In5NP2As2 [R3m], -2.4% biaxial strain in (0001), no Poisson relaxation
functional: MACE-MPA-0 (machine-learned potential)
remark: without LO-TO splitting
top zone-centre optical mode: 522 cm-1

CdNbPt2 intermetallic [P4/mmm]
functional: HSE06 hybrid DFT
remark: without LO-TO splitting
top zone-centre optical mode: 232 cm-1

Al7PAs4Sb2 [R3m]
functional: PET-MAD-S 1.6 (machine-learned potential)
remark: without LO-TO splitting
top zone-centre optical mode: 433 cm-1

fluorite-type CoSi2
functional: DFT (PBEsol)
remark: without LO-TO splitting
top zone-centre optical mode: 343 cm-1

AuCuAl [Ama2]
functional: EAM (force field)
remark: without LO-TO splitting
top zone-centre optical mode: 258 cm-1

Y2PtPd intermetallic [Fm-3m]
functional: DFT (PBEsol)
remark: without LO-TO splitting
top zone-centre optical mode: 178 cm-1

strontium chromium carbide (SrCr2C2) [I4/mmm], +1% biaxial strain in (001), no Poisson relaxation
functional: HSE06 hybrid DFT
remark: without LO-TO splitting
top zone-centre optical mode: 572 cm-1

tantalum niobium sulfide (TaNb5S6) [P-31m], (0001) in-plane biaxial strain of +2%
functional: r2SCAN meta-GGA
remark: without LO-TO splitting
top zone-centre optical mode: 367 cm-1

Ag3TaSSe3 [R3m]
functional: r2SCAN+D3(BJ)-ATM
remark: without LO-TO splitting
top zone-centre optical mode: 382 cm-1

MnP-type WP [Pnma]
functional: HISS
remark: without LO-TO splitting
top zone-centre optical mode: 453 cm-1

AlB4N5 [I-4m2]
functional: GFN1-xTB (tight binding)
remark: without LO-TO splitting
top zone-centre optical mode: 1091 cm-1

scandium indium yttrium nitride (Sc4InYN6) [C2/m]
functional: r2SCAN meta-GGA
remark: without LO-TO splitting
top zone-centre optical mode: 628 cm-1

TaCoRh intermetallic [C2/m], -1.5% biaxial strain in (001), no Poisson relaxation
functional: PET-OMat-S (machine-learned potential)
remark: without LO-TO splitting
top zone-centre optical mode: 251 cm-1

calcium lanthanum gold arsenide (CaLaAu2As2) [P-3m1]
functional: HSE06 hybrid DFT
remark: without LO-TO splitting
top zone-centre optical mode: 192 cm-1

TiMnCoSn intermetallic [F-43m], (001) in-plane biaxial strain of +1.5%
functional: r2SCAN meta-GGA
remark: without LO-TO splitting
top zone-centre optical mode: 275 cm-1

ordered Hg0.5Zn0.5O [I-42d]
functional: DFT (PBEsol)
remark: without LO-TO splitting
top zone-centre optical mode: 516 cm-1

SrAlSn3 intermetallic [I4mm]
functional: DFT (PBEsol)
remark: without LO-TO splitting
top zone-centre optical mode: 275 cm-1

Hg5Cu intermetallic [P4/mmm]
functional: HSE06 hybrid DFT
remark: without LO-TO splitting
top zone-centre optical mode: 118 cm-1

ordered CdS0.2Te0.8 [I-4], +3.38% shear, axes [001] and [110]
functional: r2SCAN meta-GGA
remark: without LO-TO splitting
top zone-centre optical mode: 252 cm-1

Li3AgCl4 [I-42m]
functional: SevenNet-0 (machine-learned potential)
remark: without LO-TO splitting
top zone-centre optical mode: 345 cm-1

Na3LuBrCl5 [P1]
functional: HISS
remark: without LO-TO splitting
top zone-centre optical mode: 269 cm-1

Cd2Hg2SeTe3 [R3m]
functional: DFT (PBEsol)
remark: without LO-TO splitting
top zone-centre optical mode: 177 cm-1

Ca2Mg2Au4AlGa [C222], -4.5% biaxial strain in the (010) plane, other dimensions held
functional: r2SCAN meta-GGA
remark: without LO-TO splitting
top zone-centre optical mode: 374 cm-1

rutile MoO2
functional: r2SCAN meta-GGA
remark: doubtful: the cells may be in different spin or electronic states, so their differences needn't come from the stated change; without LO-TO splitting
top zone-centre optical mode: 605 cm-1
experimental value: MoO2 (monoclinic, P21/c): highest zone-centre phonon 740 cm⁻¹ (film, Raman spectroscopy)

zirconium hafnium aluminum carbide (Zr3Hf2AlC2) [P3m1]
functional: SevenNet-0 (machine-learned potential)
remark: without LO-TO splitting
top zone-centre optical mode: 560 cm-1

PbB2SnO6 [R-3]
functional: HSE06 hybrid DFT
remark: without LO-TO splitting
top zone-centre optical mode: 1252 cm-1

Cd4S2SeTe [P-4m2]
functional: Stillinger-Weber (force field)
remark: without LO-TO splitting
top zone-centre optical mode: 366 cm-1

FePt2Rh intermetallic [I-4m2], at 4 gigapascals
functional: DFT (PBEsol)
remark: without LO-TO splitting
top zone-centre optical mode: 214 cm-1

Sc2SiTe [R-3m], -1% biaxial strain in the (10-10) plane
functional: HSE06 hybrid DFT
remark: without LO-TO splitting
top zone-centre optical mode: 323 cm-1

ordered LiCd0.5Zn0.5As [R3m]
functional: DFT-LDA
remark: without LO-TO splitting
top zone-centre optical mode: 355 cm-1

ordered In0.75Ga0.25P0.75Sb0.25 [Pm]
functional: DFT (PBEsol)
remark: without LO-TO splitting
top zone-centre optical mode: 321 cm-1

ordered CdSe0.2Te0.8 [R3m]
functional: Stillinger-Weber (force field)
remark: without LO-TO splitting
top zone-centre optical mode: 234 cm-1